Computed values

EAM (force field) run on NiCoFe [#156] finished: C44 = 48.62 GPa, Poisson's ratio ν_H in the Hill approximation = 0.341, aggregate compressional wave velocity V_P = 5.167 km s⁻¹, polycrystalline transverse sound velocity = 2.537 km s⁻¹, Debye temperature from elastic constants = 379.5 K [measured: NiCoFe (alloy, Fm-3m): Poisson's ratio 0.34 (isotropic average from single-crystal sound velocities)]